DFT results

At the r2SCAN level, huanzalaite (MgWO4) shows a calculated band gap Eg of 3.8 eV. In experiments on it, the band gap is 4.06 eV (wolframite, monoclinic). According to HSE06+D3, orthorhombic POBr2F (space group #62) has a calculated band gap Eg of 5.5 eV. At the HSE06 level, YS2 (space group P21/c) shows a calculated band gap Eg of 1.1 eV. According to G0W0 with spin-orbit coupling, Cd2Zn2TeSe3 (space group C2) has a calculated band gap Eg of 1.8 eV. According to HSE06, trigonal Ca6N3ClF2 (space group #164) has a calculated band gap Eg of 3.2 eV. According to HSE06, Ba3SrN2F2 (space group Cm) has a calculated band gap Eg of 2.2 eV. At the HSE06 level, hillite Ca2Zn(PO4)2·2H2O shows a calculated band gap Eg of 6.9 eV. At the HSE06 level, rhombohedral Ti8O13 (space group #148) shows a calculated band gap Eg of 0.5 eV.